Simulation summary

crystal, space group, system, expt., method, remark, result
CuZn, "Pm-3m, #221", in the AuZn lattice, "unstrained CuZn (B2, Pm-3m): C44 = 82 GPa (single crystal, 298 K); unstrained CuZn (Pm-3m): shear modulus = 36.9 GPa (298 K, Hill average of single-crystal elastic constants, ultrasonic), C11 = 129.1 GPa (single crystal), Poisson's ratio = 0.356 (298 K, adiabatic, Hill average of single-crystal elastic constants, ultrasonic); unstrained CuZn (bcc): Young's modulus = 98.067 GPa (polycrystal); unstrained CuZn (bcc, Pm-3m): C12 = 109.7 GPa (single crystal, ordered)", PET-OMat-S (machine-learned potential), -, GH 11.90 GPa; VRH Young's modulus 31.50 GPa; elastic constant C11 31.33 GPa; elastic constant C12 29.01 GPa; elastic constant C44 34.28 GPa; Voigt-Reuss-Hill Poisson ratio ν_VRH 0.324
MgCdZnO3, "P3m1, #156", -, -, DFT (r2SCAN), -, calculated Eg^dir 0.982 eV
hcp cobalt, -, -, saturation moment per atom = 1.715 μB (extrapolated to 0 K), DFT (r2SCAN), -, magnetization M 1.71 μB/atom
In2AlNAs2, "P3m1, #156", 4.5 GPa, -, DFT (LDA), -, DOS near EF (about ±0.2 eV) 0.191 states/eV per atom
Al2InGaO6, R3, -, -, DFT (LDA), -, formation energy -2.75 eV/atom
ordered W0.5Mo0.5Te2, -, "isolated sheet, +6% uniaxial strain along the shortest lattice vector", -, vdW-DF-cx, -, directional harmonic mean hole mass ⟨1/mh*⟩⁻¹ 0.491 m_0
AuGaO2, "P63/mmc, #194", -, -, PET-OMAD-S (machine-learned potential), -, "elastic constant C44 34.00 GPa; Voigt-Reuss-Hill Poisson ratio ν_VRH 0.337; speed of sound (longitudinal, polycrystalline) 4.890 km s⁻¹; polycrystalline shear wave velocity 2.428 km s⁻¹; θD^el 354.8 K"
LiScS2, "P-6m2, #187", -, -, DFT (PBE), -, formation energy -1.62 eV/atom
Li8PbO6 (octalithium plumbate), "R-3, #148", 2.5 GPa, -, LAK, -, calculated Eg^dir 3.453 eV
MnGeN2 (manganese germanium nitride), "P3m1, #156", +1% equibiaxial strain in (0001), -, SevenNet-0 (machine-learned potential), not the ground state, V/N 12.3 Å3/atom
PbGe2Se3, "P-3m1, #164", +0.8% equibiaxial strain in (0001), -, DFT (PBE), -, a 4.155 Å; length of lattice vector c 10.13 Å; ρ_calc 6.460 g/cm³; average distance from each atom to its closest neighbor 2.900 Å; distance from selenium to the closest atom in its first coordination shell 2.864 Å; longest Se bond length in the first coordination shell 3.077 Å
ordered WS1.5Se0.5, -, isolated sheet, -, DFT (LDA), doubtful, EA 3.71 eV
HfSnO4, "Cm, #8", -, -, DFT (PBEsol), -, calculated Eg^dir 2.873 eV
ZrP2, Pnma, -, "a = 6.505, b = 3.517, c = 8.757 Å (diffraction, on the paper's own axes), density = 5.098 g/cm³ (X-ray)", DFT (PBEsol), -, a 6.420 Å; cell length b 3.481 Å; length of lattice vector c 8.728 Å; ρ_calc 5.217 g/cm³; average distance from each atom to its closest neighbor 2.580 Å; distance from phosphorus to the closest atom in its first coordination shell 2.363 Å
B1 cesium bromide, -, -, CsBr (Pm-3m): band gap = 7.3 eV, PBE0, -, calculated Eg^dir 6.333 eV
LaTiAl2O6, "P4/mmm, #123", -, -, DFT (PBE), -, formation energy -2.78 eV/atom
monoclinic Cr3Se4, -, uniaxially strained by -2% along [010], -, DFT (LDA), -, V/N 17.9 Å3/atom
InGa3As2Sb2, "Pm, #6", -, -, DFT (PBE), -, V/N 28.5 Å3/atom
Fe4Ni, Fmmm, -, -, MACE-MPA-0 (machine-learned potential), -, V/N 11.8 Å3/atom
V2Al5, "P4/mbm, #127", uniaxially strained by +1% along [100], -, DFT (PBEsol), -, V/N 15.6 Å3/atom
PdNi3, "Fm-3m, #225", -, -, MEAM (force field), -, softest optical mode frequency at q = 0 (negative if unstable) 212.7 1/cm
TaSi5C6, "P3m1, #156", -, -, DFT (PBE), -, formation energy -0.13 eV/atom
CrNbTe4, -, "isolated sheet, strained +4% along both in-plane axes", -, DFT (PBE), -, DOS near EF (about ±0.2 eV) 0.447 states/eV per atom; spin polarisation of the electronic states near the Fermi level -3.83 %; largest local spin magnetic moment μ_spin 2.811 μB; average in-plane stress (tensile positive) 1.877 N/m
WSe2 (tungsten diselenide), -, isolated sheet, -, DFT (PBEsol), -, ionization energy 5.14 eV